DFT results

[PBEsol] VTi₂Hf₃N₆ in P3m1, #156: lattice parameter a = 3.078 angstrom, unit cell dimension c = 14.96 angstrom
[HSE06] ordered IrBiTe₀.₂₅S₀.₇₅ in R3, #146: mixing enthalpy with respect to P213 IrBiTe and P213 IrBiS = 49.03 meV per atom
[PBEsol] Ga2AlN2As in Pm, neutral N vacancy (site 4 of 4), 24-atom cell, from the pure elements: formation enthalpy = 2.6 eV
[PET-OMat-S (machine-learned potential)] PdV₄Ta₄ in Cm, #8: formation enthalpy = -0.1 eV per atom
[MS-B86bl] rock-salt InAs in Fm-3m: DOS near EF (about ±0.4 eV) = 0.518 states/eV per atom
[r2SCAN] Y2Ni4CuP3 in P-4m2, neutral Cu vacancy, 40-atom cell, from the pure elements: formation enthalpy = -0.5 eV
[HSE06] CdF₂ in P4₂/mnm, #136, (110) facet, slab thickness = 10.8 Å: calculated band gap = 4.5 eV [experiment: bulk CdF2 (Fm-3m): optical gap 8.0 eV (reflection spectroscopy)]
[mBEEF] Ti₂TeSe₆, Te-site Po in a sheet, on 1 of 5 sublattice sites: EA = 5.4 eV
[PBEsol] ZnCe₂BaS₅ in I4/mcm, #140, neutral missing Ba atom, supercell of 36 atoms: total spin moment ms of the cell = 6 μ_B, highest spin magnetic moment among all atomic sites = 0.732 μ_B
[PBEsol] Cd4HgSe2Te3 in R3m, (010) surface, 9.0 Å film: EA = 4.2 eV
[HSE06] AlBiO₃, slab model of the (001) surface, film thickness ~10 Å, plane indexed on the ordered lattice, Y replacing the outermost Bi atoms: E_vac − E_VBM = 6.5 eV
[LDA] Sn₃GeSi₁₀ in Cm, #8, neutral Ge on the Si site (site 2 of 10), supercell of 42 atoms: DOS near EF (about ±0.4 eV) = 0.108 states/eV per atom
[r2SCAN] ordered Ta₀.₅Nb₀.₅Co in P2₁/m, #11, (010) facet, slab thickness = 3.9 Å: DOS near EF (about ±0.2 eV) = 1.049 states/eV per atom
[TM] Al₃Ga₈ in C2/m, #12, (100) facet, slab thickness = 4.3 Å (remark: doubtful): WF = 4.4 eV
[HSEsol] ZrNb2C2 in Immm, (100) surface, 6.4 Å film: calculated band gap = 0.0 eV
[PBEsol] Ta₂Zn₃O₈ in C2/c, #15, Zn-site Au (site 2 of 2), on 1 of 6 sublattice sites: total spin moment ms of the cell = 1 μ_B, highest spin magnetic moment among all atomic sites = 0.392 μ_B
[r2SCAN] Zn₄Zr₃Se in I4/mcm, #140, Zn-site Fe, on 1 of 16 sublattice sites (remark: doubtful): substitutional energy = 0.9 eV
[Hartree-Fock] OsRb₂F₂Br₄ in C2/m, #12, F-site O, on 1 of 8 sublattice sites: total spin moment ms of the cell = 7 μ_B, highest spin magnetic moment among all atomic sites = 1.391 μ_B
[PBEsol] Sn₃Rh₉Y₃Si₂ in P-62m, #189, neutral missing Rh atom (12-fold site), supercell of 34 atoms: DOS near EF (about ±0.4 eV) = 0.338 states/eV per atom
[MACE-MPA-0 (machine-learned potential)] ZrHfO₃ in C2/m, #12: incompressibility = 124 GPa
[r2SCAN+SOC] ZnRh₃W₂ in P4/mmm, #123, (110) facet, slab thickness = 3.9 Å (remark: doubtful: it includes the strain energy of another functional's geometry): surface energy per unit area = 2.8 J m⁻²
[BEEF-vdW] SnAl₃Pt₄La₂ in P-4m2, #115, neutral missing Pt atom (site 1 of 3), supercell of 30 atoms: DOS near EF (about ±0.4 eV) = 0.570 states/eV per atom
[HISS] Au₃Pt in C2/m, #12: DOS near EF (about ±0.4 eV) = 0.185 states/eV per atom
[r2SCAN] MoBe₁₂ in I4/mmm, #139, neutral missing Be atom (14-fold site), supercell of 52 atoms: average outward displacement of the defect's nearest neighbors = 0.009 angstrom, max. displacement of host atoms = 0.097 angstrom